Simulation summary

compound, symmetry, system, method, result, experimental value
copper disulfide, Pnnm, -, r²SCAN+rVV10, mean atomic volume 16.1 Å³ per atom, "CuS2 (P21): volume = 15.46 Å³/atom (293 K, diffraction)"
Mg2ZnS3, Cmc21, "temperature: 600, bands: hse06, carriers: holes, doping: 19", "AMSET without the carriers' screening of phonons (r²SCAN's bands fitted to HSE06's, with spin-orbit coupling)", "μ_h (AMSET, 600 K) 3 cm2/V·s; AMSET hole mobility along the second-best axis at 600 K 3 cm2/V·s; fraction of hole scattering due to polar phonons in the pure crystal at 600 K 90 %; intrinsic hole–polar-phonon scattering rate at 600 K 281.7 per ps; μ_p from AMSET at 600 K and 10¹⁹ holes/cm³ 3 cm2/V·s; σ (p = 10¹⁹ cm⁻³, 600 K, AMSET) 4 S/cm", -